PBE gives Ca3SSe2 (No. 156) a calculated energy gap of 2.04 eV. PBEsol0 predicts that AlIn3B2P6 (No. 8) (P = 2.5 GPa) has a calculated energy gap of 1.30 eV. PBE0 predicts that TiPbBi2O6 (No. 25) has a calculated energy gap of 3.11 eV. WC gives Ti7HfSi7Ge (No. 6) (P = 3 GPa) a calculated energy gap of 0.00 eV. PBEsol gives Ag3LiO2 (No. 72) (sheared by +2.25% between the [010] and [001] axes) a calculated energy gap of 0.82 eV. PBEsol gives cubic zirconia (No. 225) (P = 2.5 GPa) a calculated energy gap of 3.36 eV. Experimentally, ZrO2 (cubic fluorite, Fm-3m) at ambient pressure has a band gap of 5.8 eV (indirect). mBJ predicts that bismuth niobate (No. 65) has a calculated energy gap of 1.99 eV. In experiments on BiNbO4 (Pnna), the optical gap is 3.08 eV (at an unstated temperature, by diffuse reflectance, on a polycrystal). SCAN gives Mo3WC4 (No. 194) a calculated energy gap of 0.00 eV. PBEsol0 predicts that Al2AsSb (No. 160) (+1.5% biaxial strain parallel to (0001)) has a calculated energy gap of 1.71 eV. PBEsol predicts that K2SeBr6 (Fm-3m) has a calculated energy gap of 1.49 eV. GW (G0W0@PBE) predicts that cubic lanthanum aluminate (No. 221) (-2.25% biaxial strain parallel to (001)) has a calculated energy gap of 4.22 eV. When unstrained LaAlO3 (perovskite) is measured, the band gap is 5.6 eV (d-state bandgap). HSE06@PBE gives Cd2KRbF6 (No. 225) a calculated energy gap of 5.03 eV.